We ran r2SCAN on In2Se (indium selenide) in P-3m1, trigonal (-1.5% biaxial strain parallel to (11-20), zero out-of-plane strain) (remark: without LO-TO splitting) and found that its top optical phonon is 132 cm⁻¹.
We ran PBEsol on Ca2AlTaO6 (calcium aluminum tantalum oxide) in Fm-3m, cubic (remark: without LO-TO splitting) and found that its top optical phonon is 910 cm⁻¹.
When AgCNTe in Pnnm, orthorhombic is calculated with r2SCAN (remark: without LO-TO splitting), the top optical phonon is 2208 cm⁻¹.
We ran r2SCAN+D3(BJ) on SbBr3 in P-1, triclinic (1 GPa) (remark: without LO-TO splitting) and found that its top optical phonon is 223 cm⁻¹.
We ran r2SCAN on BaBr3 in P-1 (remark: without LO-TO splitting) and found that its top optical phonon is 215 cm⁻¹.
We ran PET-OMAD-S (machine-learned potential) on CaPbScIn intermetallic in F-43m, cubic (remark: without LO-TO splitting) and found that its top optical phonon is 178 cm⁻¹.
We ran LDA on zinc-blende ZnSe in F-43m, cubic (0.5 GPa) (remark: without LO-TO splitting) and found that its top optical phonon is 222 cm⁻¹. Measurements on ZnSe (zinc blende, F-43m) at ambient pressure find a highest zone-centre phonon of 205 cm⁻¹ (powder, 300 K, Raman scattering).
We ran PET-OMat-S (machine-learned potential) on MgCd2Zn2Se5 (magnesium cadmium zinc selenide) in Imm2, orthorhombic (remark: without LO-TO splitting) and found that its top optical phonon is 305 cm⁻¹.
We ran r2SCAN on WZnAl2 in I-4m2 (-1% biaxial strain in the (001) plane) (remark: without LO-TO splitting) and found that its top optical phonon is 382 cm⁻¹.
We ran PET-OMat-S (machine-learned potential) on Ag5Sn in P-62m (+1% biaxial strain in the (0001) plane) (remark: without LO-TO splitting) and found that its top optical phonon is 150 cm⁻¹.
We ran r2SCAN on KAg3Se2 (potassium silver selenide) in P-3m1, trigonal (remark: without LO-TO splitting) and found that its top optical phonon is 266 cm⁻¹.
We ran r2SCAN on Au2HPS4 in P1, triclinic (+3% biaxial strain parallel to (001), zero out-of-plane strain) (remark: without LO-TO splitting) and found that its top optical phonon is 2604 cm⁻¹.
We ran PBEsol on CoGe2 (cobalt germanide) in Cmce, orthorhombic (+3.6% shear, axes [001] and [100]) (remark: without LO-TO splitting) and found that its top optical phonon is 300 cm⁻¹.
When Ba2VO4 (barium vanadium oxide) in I4/mmm, tetragonal is calculated with HSE06 (remark: without LO-TO splitting), the top optical phonon is 587 cm⁻¹.
We ran MACE-MPA-0 (machine-learned potential) on Sr4NiPtCu2P4 in Imm2, orthorhombic (remark: without LO-TO splitting) and found that its top optical phonon is 286 cm⁻¹.
We ran rVV10 on BiRhI6 (bismuth rhodium iodide) in C2, monoclinic (uniaxial [100] strain of -2.25%) (remark: without LO-TO splitting) and found that its top optical phonon is 189 cm⁻¹.
When Rb2ScCl5 in P4/mmm is calculated with WC (remark: without LO-TO splitting), the top optical phonon is 317 cm⁻¹.
We ran PBEsol on NbRuRhAl intermetallic in P4mm, tetragonal (remark: without LO-TO splitting) and found that its top optical phonon is 348 cm⁻¹.
When Sr2In2O5 (strontium indium oxide) in I-42m, tetragonal is calculated with MACE-MPA-0 (machine-learned potential) (remark: without LO-TO splitting), the top optical phonon is 592 cm⁻¹.
We ran r2SCAN on Cs2CaMgAs2 (cesium calcium magnesium arsenide) in P-4m2, tetragonal (remark: without LO-TO splitting) and found that its top optical phonon is 245 cm⁻¹.
When CuGeSbTe in R3m (on the lattice of CuGeAsTe) is calculated with SevenNet-0 (machine-learned potential) (remark: without LO-TO splitting), the top optical phonon is 224 cm⁻¹.
We ran PBEsol on CuAuSn intermetallic in I4/mmm, tetragonal (under biaxial strain of +1% in the (001) plane) (remark: without LO-TO splitting) and found that its top optical phonon is 182 cm⁻¹.
When BaB2ZrS3O3 in P1, triclinic is calculated with HSE06 (remark: without LO-TO splitting), the top optical phonon is 1261 cm⁻¹.
We ran optB88-vdW on ZrZnAl2 intermetallic in P4/mmm, tetragonal (same cell size and shape as ZrAuAl2) (remark: without LO-TO splitting) and found that its top optical phonon is 295 cm⁻¹.